Computed values

GGA-PBEsol gives antifluorite Rb2Te (Fm-3m) a mean electron mass of 0.29 electron masses.
GGA-PBEsol gives BaCO$_{3}$ (#160) (+4.5% strain applied along the [0001] axis) a mean electron mass of 0.81 electron masses.
GGA-PBEsol gives ZrCoBi (F-43m) a mean electron mass of 1.61 electron masses.
GGA-PBE predicts that ZnTe (F-43m) (-1.5% biaxial strain in the (110) plane) has a mean electron mass of 0.09 electron masses. Experimentally, unstrained ZnTe (F-43m) has an electron mass of 0.13 m_e.
r²SCAN predicts that ScAl$_{2}$N$_{3}$ (scandium aluminum nitride) (#119) has a mean electron mass of 0.49 electron masses.
rev-vdW-DF2 predicts that In2SeS (R3m) has a mean electron mass of 0.10 electron masses.
PBEsol+D3(BJ) predicts that berndtite (SnS$_{2}$) (#164) (biaxially strained by -1% in the (0001) plane) has a mean electron mass of 0.36 electron masses.
GGA-PBE predicts that TlCl (thallium chloride) (#225) has a mean electron mass of 0.37 electron masses. Experiment gives TlCl (phase not stated) an electron mass of 0.551 m_e (polaron mass, at 5 K or lower, cyclotron resonance).
r²SCAN gives CaAgTeF (P4/nmm) a mean electron mass of 0.27 electron masses.
rSCAN gives AlGa$_{2}$PAs$_{2}$ (#119) (remark: doubtful) a mean electron mass of 0.34 electron masses.
optB88-vdW predicts that NaInSe$_{2}$ (sodium indium selenide) (#166) has a mean electron mass of 0.10 electron masses.
PBE+D4 gives ordered Cs$_{0.75}$Rb$_{0.25}$H (#221) a mean electron mass of 0.48 electron masses.
WC predicts that zinc-blende AlAs (biaxially strained by -0.8% in the (110) plane) (remark: doubtful: the result may have an error that comes from the set-up or the analysis) has a mean electron mass of 0.31 electron masses. Measurements on unstrained AlAs (F-43m) find an electron mass of 0.35 m_e (density-of-states, approximate).
TPSS predicts that magnesite (MgCO$_{3}$) (#167) has a mean electron mass of 1.18 electron masses.
GGA-PBEsol gives CsAu3Se2 (P-3m1) a mean electron mass of 0.35 electron masses.
GGA-PBEsol gives zinc-blende InP (#216) (+2.4% strain applied along the [111] axis) a mean electron mass of 0.04 electron masses. Experimentally, unstrained InP (F-43m) has an electron mass of 0.08 m_e (300 K).
LDA predicts that rock-salt BaS (#225) has a mean electron mass of 0.42 electron masses.
GGA-PBEsol gives antifluorite Rb2S (Fm-3m) (at 2 GPa) a mean electron mass of 0.33 electron masses.
GGA-PBE gives B$_{4}$AsN$_{3}$ (#215) a mean electron mass of 0.35 electron masses.
GGA-PBEsol gives BaO (barium oxide) (#225) (fixed SrO cell) a mean electron mass of 0.45 electron masses. In experiments on unstrained BaO (phase not stated), the electron mass is 0.59 m_e (600 K, Hall mobility).
GGA-PBEsol predicts that LuYP$_{2}$O$_{8}$ (#119) has a mean electron mass of 0.49 electron masses.
TASK predicts that Sr$_{2}$ZnN$_{2}$ (strontium zinc nitride) (#139) (under biaxial strain of +2.25% in the (001) plane, other dimensions fixed) has a mean electron mass of 0.63 electron masses.
PBE+D3(BJ) predicts that ZnSiN$_{2}$ (#156) (biaxially strained by +2% in the (0001) plane) has a mean electron mass of 0.26 electron masses.
LDA predicts that beta-cristobalite SiO$_{2}$ (#122) (biaxially strained by +1% in the (001) plane) has a mean electron mass of 0.56 electron masses. In the lab, SiO2 (amorphous) shows an electron mass of 0.5 m_e (film, tunnelling effective mass, thermally grown thin oxide, Fowler-Nordheim tunnelling).
GGA-PBE gives zinc-blende ZnS (#216) (external pressure of 10 GPa) a mean electron mass of 0.19 electron masses. Experiment gives ZnS (cubic, F-43m) at ambient pressure an electron mass of 0.34 m_e.
RPBE predicts that B2AsSb (R3m) (+1.5% uniaxial strain along [0001], other dimensions held) has a mean electron mass of 0.31 electron masses.
GGA-PBE predicts that rock-salt NaCl (#225) has a mean electron mass of 0.40 electron masses.
GGA-PBEsol predicts that wulfenite (MoPbO$_{4}$) has a mean electron mass of 0.96 electron masses.
GGA-PBE gives InScN2 (P3m1) a mean electron mass of 0.21 electron masses.
rVV10 gives RbYS$_{2}$ (rubidium yttrium sulfide) (#166) a mean electron mass of 0.55 electron masses.
GGA-PBEsol predicts that YGaN$_{2}$ (yttrium gallium nitride) (#156) has a mean electron mass of 0.14 electron masses.
GLLB-SC gives MgZn$_{2}$O$_{3}$ (magnesium zinc oxide) (#119) (+4.5% [001] uniaxial strain, lateral dimensions fixed) a mean electron mass of 0.31 electron masses.